compound, symmetry, system, method, remark, result, lab value
RbLi2SbBr6, R-3, "(0001)-plane biaxial strain: +1.6%, cell clamped out of plane", r²SCAN, -, strain energy 2.006 meV/atom; direction-averaged in-plane stress σip (positive for tension) 0.557 GPa, -
AuGeAs2, C2/m, ε_biax = +3% in the (100) plane, GGA-PBEsol, -, density of electronic states g(E) within roughly 0.2 eV on either side of the Fermi level 0.308 states/eV per atom; Fermi-surface average of vF 9.072 10⁵ m/s; strain energy 18.09 meV/atom; direction-averaged in-plane stress σip (positive for tension) 4.620 GPa, -
LaPdGe2Si, I4mm, ε_biax = -1% in the (100) plane, r²SCAN, -, density of electronic states g(E) within roughly 0.2 eV on either side of the Fermi level 0.253 states/eV per atom; strain energy 1.232 meV/atom; direction-averaged in-plane stress σip (positive for tension) -1.263 GPa, -
MgGa2PbN4, I-42m, -, DFT-LDA, -, electron effective mass 0.12 m₀, -
CaZrCo2, P4/mmm, -, r²SCAN, -, softest optical mode frequency at q = 0 (negative if unstable) 120.3 cm^-1, -
BaMg4Ge3, P4/mmm, -, r²SCAN, -, theoretical density 4.026 g/cm^3; ⟨dNN⟩ 2.812 angstrom; length of lattice vector a 4.626 angstrom; c 8.721 angstrom; average of the 16 shortest interatomic distances from the Ba site 3.569 angstrom, a = 4.633 Å
Fe3GaZn2, P6/mmm, -, HSE12, not the ground state, density of electronic states g(E) within roughly 0.4 eV on either side of the Fermi level 0.355 states/eV per atom; max. atomic spin moment ms 3.002 μB, -
AuCu4In, F-43m, -, PET-OMat-S (machine-learned potential), -, mean atomic volume 14.5 Å³/atom, -
Pt2Cu, C2/c, -, HSE, -, mean atomic volume 14.2 Å³/atom, -
B35 iron germanide, -, ε_biax = -1.5% in the (10-10) plane, GGA-PBEsol, -, mean atomic volume 13.5 Å³/atom, unstrained FeGe (P213): volume = 12.89 Å³/atom (diffraction)
Li2Ca2BrCl5, P1, -, DFT-LDA, -, mean atomic volume 22.0 Å³/atom, -
LAO (LaAlO3), P21/m, -, HSE, -, calculated band-gap energy 5.93 eV, "LaAlO3 (R-3c): band gap = 5.6 eV (single crystal, optical measurement)"
K2HfTaO6, Fm-3m, -, HSE, without LO-TO splitting, maximum zone-center phonon frequency (no LO-TO splitting) 879 cm^-1, -
LaSbS2F2, Pmn21, ε_biax = +0.75% in the (001) plane, r²SCAN, -, mean atomic volume 20.0 Å³/atom, -
In4BP2Sb3, R3m, -, PET-OMAD-S (machine-learned potential), -, bulk modulus K 54 GPa, -
CdZn4S2Te3, Cm, -, HSE, -, calculated band-gap energy 1.91 eV, -
PdNi2Al, P4/mmm, P = 2.5 GPa, HSE, -, calculated band-gap energy 0.00 eV, -
Pb2GeSSe5, P3m1, -, rVV10, -, density of electronic states g(E) within roughly 0.2 eV on either side of the Fermi level 0.657 states/eV per atom, -
La5Nb2O12, C2/m, -, MACE-MPA-0 (machine-learned potential), -, Hill shear modulus 48.16 GPa; VRH-averaged elastic modulus E 128.6 GPa; Poisson's ratio from the Hill-averaged bulk and shear moduli 0.335; longitudinal wave velocity of the polycrystalline aggregate 5.706 km s⁻¹; shear sound speed (polycrystalline) 2.843 km s⁻¹; Debye temperature from elastic constants 379.1 K, -
GaAlTeS2, Cmc21, -, DFT-LDA, -, heat of formation -0.75 eV atom⁻¹, -
BaTiAs2O8, P-3, -, MACE-MPA-0+D3(BJ) (machine-learned potential), -, softest optical mode frequency at q = 0 (negative if unstable) 63.15 cm^-1, -
GdPd2In, Fm-3m, +2% biaxial strain in the (001) plane, optB88-vdW+U, -, total magnetic moment per atom 1.81 μ_B/atom, -
Sc4As3S, Cmmm, ε_biax = +1% in the (001) plane, r²SCAN, -, length of lattice vector a 7.736 angstrom; b 10.93 angstrom; c 3.806 angstrom; theoretical density 4.507 g/cm^3; ⟨dNN⟩ 2.712 angstrom; shortest bond length from Sc to its first coordination sphere 2.710 angstrom, -
Ir2NiPt2, R-3m, -, DFT-LDA, -, calculated band-gap energy 0.00 eV, -
Ti3NbSi2, Cmmm, -, r²SCAN, -, density of electronic states g(E) within roughly 0.2 eV on either side of the Fermi level 0.739 states/eV per atom; direction-averaged Drude plasma frequency 3.492 eV; directionally averaged resistivity–mean free path product 13.17 10⁻¹⁶ Ω m², -
hcp titanium, -, -, SevenNet-l3i5 (machine-learned potential), -, mean atomic volume 17.4 Å³/atom, volume = 17.66 Å³/atom (diffraction)
Cs2SeS2, Cmc21, -, HSE, -, mean atomic volume 36.7 Å³/atom, -
Cd2Hg3Zn3Se8, P3m1, on the lattice of Cd2Hg3Zn3S8, r²SCAN, -, calculated band-gap energy 0.45 eV, -
In4Te3N, Pm-3m, -, TPSS, -, density of electronic states g(E) within roughly 0.4 eV on either side of the Fermi level 0.415 states/eV per atom, -
MgAg2SnS4, P-42m, "-3% biaxial strain in the (001) plane, other dimensions held", GGA-PBEsol, -, softest optical mode frequency at q = 0 (negative if unstable) -26.24 cm^-1, -
rock-salt titanium carbide, -, uniaxial strain ∥ [111]: -1%, PBEsol+DMFT, -, calculated band-gap energy 0.00 eV, -
ordered In0.75Al0.25As, P-4m2, -, r²SCAN, -, mean atomic volume 26.9 Å³/atom, -